First-principles data

LuAgRb2F6 [I4/m], (001) facet by HSE06, as a correction to r2SCAN (remark: about 1.6 eV more on a face of like energy) → electron affinity by HSE06 0.64 eV, ionisation energy by HSE06 at the most stable face 5.57 eV
magnesium triflate [R-3] by r2SCAN+rVV10 → bulk modulus 17 GPa
AlCu2Ba2 [R-3m], (0001) facet by RPBE → adsorption energy of H by RPBE -0.45 eV
UCa3N4 [I4/mmm] by HSE06 → net magnetic moment 0.00 μB/atom
Ga2La2Si [Cmcm] by r2SCAN+rVV10 → formation energy -0.82 eV/atom
HoHg3 [P63/mmc], (10-10) surface by r2SCAN → work function 4.10 eV
wurtzite InAs [P63mc] by G0W0@r2SCAN (with r2SCAN's spin-orbit coupling added) → theoretical least direct gap by G0W0 with spin-orbit coupling 0.30 eV, theoretical excess of the least direct gap over the band gap by G0W0 with spin-orbit coupling 0.00 eV
ordered Hg0.25Zn0.75O [Pmn2_1], interstitial Li (Li_i) by r2SCAN (remark: may include the filling of a band) → binding energy of one added Li atom 1.58 eV, voltage for one added Li atom 1.58 V
GaSr3P3 [Cmce] by r2SCAN+rVV10 → density 3.82 g/cm³, energy above competing phases -47 meV/atom, cohesive energy 3.98 eV/atom
ZnIrTi [P-3m1], (0001) facet by r2SCAN → work function 4.64 eV
Magnéli phase trivanadium pentoxide [P2/c] by r2SCANh → theoretical least direct gap 1.34 eV, density 4.74 g/cm³, energy above competing phases -15 meV/atom; vs expt.: optical gap = 0.62 eV (monoclinic, low-temperature, below the 430 K transition, optical data), density = 4.73 g/cm³
scandium vanadate [P2/c] by r2SCAN → electronic permittivity by r2SCAN 6.02
SnLi2N2 [I-42d], (110) facet by r2SCAN → surface energy 1.45 J/m2
tantalum digermanide [Pnma] by r2SCAN → volume 16.8 Å³/atom; vs expt.: TaGe2 (P6222): volume = 15.79 Å³/atom (diffraction)
trechmannite (AgAsS2) by r2SCAN+rVV10 → formation energy -0.18 eV/atom
Sn5Zn2Hg3Cu10S20 [C2], (20-1) facet by r2SCAN (remark: may be polar) → surface energy 0.52 J/m2
V8BaO21 [P-1] by HSE06 → theoretical band gap 2.52 eV
In7AlAs8 [F-43m], Hg on Al's site by the study of a defect (r2SCAN+rVV10, against HSE06's band edges) → defect's formation energy in mid-gap, under the growth that favours it 0.55 eV, defect's formation energy in mid-gap on its cheapest site, under the growth that favours it 0.55 eV
OsZr16Pb15O48 [P1] by HSE06 → theoretical band gap 2.08 eV
ReTiHf [P4/nmm] by r2SCAN → bulk modulus 157 GPa
Pr2VO8As [I-4m2] by HSE06 with spin-orbit coupling where it matters, over all directions (remark: without spin-orbit coupling) → mean electron effective mass 1.86 m_e
inverse Heusler GaCoFe2, (210) facet by r2SCAN → surface energy 2.11 J/m2
Cu8As [I4/mmm], (112) surface by r2SCAN → work function 4.64 eV
In5Zr2Mg [P4/mmm] by r2SCAN → density 7.41 g/cm³, energy above competing phases 22 meV/atom, cohesive energy 3.47 eV/atom, states at Fermi level 0.33 per eV per atom
rocksalt-derived NbMg2N3 [C2/m] by HSE06 → net magnetic moment 0.00 μB/atom
Sn3Zn2O8 [C2/m] by r2SCAN → density 6.36 g/cm³, energy above competing phases 84 meV/atom, cohesive energy 4.44 eV/atom
Na3GeO3NH2 [P-1] by r2SCAN → depth of the self-trapped hole's level 2.34 eV, hole self-trapping energy 0.903 eV
SnZr7Fe8Ca12Si4O48 [P-1] by r2SCAN+U → largest atomic moment 3.78 μB, magnetisation 0.00 T, lead of parallel spins over the best other order -14 meV per magnetic atom
PtSc3Si3 [Pnma] by r2SCAN → mean energy of a set of vacancies 1.83 eV
Pd5CeAs [P4/mmm], (001) facet by r2SCAN → surface energy 0.88 J/m2
post-perovskite ferric oxide [Cmcm] by r2SCAN+U+rVV10 → volume 9.5 Å³/atom; vs expt.: Fe2O3 (R-3c): volume = 10.06 Å³/atom (diffraction)
silver, no spin by r2SCAN → volume 17.3 Å³/atom; vs expt.: Ag (Fm-3m): volume = 17.06 Å³/atom (diffraction)